Simulation summary

When NbTiMoS6 (P3m1) is calculated with LDA (remark: doubtful: it includes the strain energy of another functional's geometry), the energy of formation is -1.31 eV/atom. When Nb6MoRu (I4/mmm) is calculated with PET-OMAD-S (machine-learned potential), the shear modulus (Hill average) is 54.57 GPa, the Young's modulus (Hill average) is 148.7 GPa, the elastic constant C11 is 251.5 GPa, the elastic constant C12 is 167.8 GPa, the elastic constant C13 is 124.3 GPa and the elastic constant C33 is 281.0 GPa. We ran HSE06 on Sc4PtNi2Al (R-3m) (-1% (0001) biaxial strain) and found that its volume is 17.1 Å³/atom. We ran MVS on Ba2Lu2O5 (Ima2) (+1.5% (100) biaxial strain) and found that its calculated smallest direct gap is 2.979 eV. When Li2GeSe3 (Cc) is calculated with r²SCAN, the hole mass (harmonic mean over directions) is 0.621 m_e. We ran PBEsol+U on GdCoPbSi2 (Aem2) and found that its net moment is 1.41 μB/atom. We ran r²SCAN on Ca4Ni4AlCd (Pmmm) (on the lattice of Ca4Pt4AlCd) and found that its mean distance to the nearest neighbour is 2.717 Å and its mean distance from the Ni site to its first shell of neighbours is 2.872 Å. We ran HSE06 on cadmium aluminate (P-42m) (remark: doubtful: it includes the strain energy of another functional's geometry) and found that its energy of formation is -2.48 eV/atom. In the lab, CdAl2O4 (Fd-3m) shows a formation enthalpy of -1917 kJ/mol (298 K, Kubaschewski's thermochemical tables). When EuGe2-type barium disilicide is calculated with WC, the density of states within about 0.2 eV of the Fermi level is 0.349 states/eV per atom and the mean Fermi velocity is 5.763 10⁵ m/s. We ran r²SCAN on FeCoPd4Ni5 (Cm) (+3% biaxial strain in the (001) plane, other dimensions held) and found that its net moment is 0.94 μB/atom. We ran PBEsol on Cu2HgGeSe2Te2 (Amm2) (+3.6% uniaxial strain along [100], other dimensions held) and found that its energy relative to the unstrained cell is 8.577 meV/atom and its uniaxial stress, positive in tension is 3.037 GPa. When PdAlSn (R3m) is calculated with PET-OMat-S (machine-learned potential), the elastic constant C11 is 82.77 GPa, the elastic constant C12 is 68.57 GPa, the elastic constant C13 is 55.44 GPa, the elastic constant C33 is 149.7 GPa and the elastic constant C44 is -6.75 GPa. When AgBGeS4 (I-4) is calculated with r²SCAN, the mean electron mass is 0.44 m_e. We ran WC on RbLi2AsCl6 (R-3) (remark: doubtful: it includes the strain energy of another functional's geometry) and found that its energy of formation is -1.46 eV/atom. When V3CAs (Cmcm) is calculated with PBEsol, the energy of formation is -0.60 eV/atom. We ran PET-OMat-S (machine-learned potential) on La2Cu3ZnSn4 (P-4m2) (+1.5% biaxial strain in the (001) plane, other dimensions held) and found that its energy relative to the unstrained cell is 4.398 meV/atom and its mean in-plane stress, positive in tension is 2.049 GPa. When MgTaRuIr (F-43m) is calculated with vdW-DF3-opt2, the energy of formation is -0.54 eV/atom. When SrCa3Au4 (P3m1) is calculated with PET-OMAD-S (machine-learned potential), the bulk modulus is 32 GPa. When FePt3Ni8 (P2/m) is calculated with SevenNet-l3i5 (machine-learned potential) (remark: without LO-TO splitting), the top optical phonon is 254 cm-1. We ran HSE06 on calcium orthostannate (I4/mmm) (at p = 16 GPa) and found that its lattice constant a is 3.872 Å, its lattice constant c is 11.65 Å, its density is 4.998 g/cm³, its mean distance to the nearest neighbour is 2.006 Å and its mean distance from the Sn site to its 6 nearest neighbours is 1.959 Å. When Ti5TaSb2 (P-4m2) (-1% strain applied along the [001] axis) is calculated with r²SCAN, the energy relative to the unstrained cell is 0.984 meV/atom and the uniaxial stress, positive in tension is -1.903 GPa. We ran MACE-MPA-0 (machine-learned potential) on zinc metatitanate (R32) and found that its volume is 10.8 Å³/atom. We ran PBEsol on Li2MnCl4 (I-4) (spins parallel) and found that its volume is 23.1 Å³/atom. We ran B1WC on BaSrLaNbO6 (Cm) and found that its onset of strong absorption (10 per μm) is 5.284 eV, its reflectance at 589 nm is 12.35 %, its refractive index at 589 nm is 2.083, its extinction coefficient at 589 nm is 0.000, its refractive index at 193 nm is 1.995 and its extinction coefficient at 193 nm is 1.224.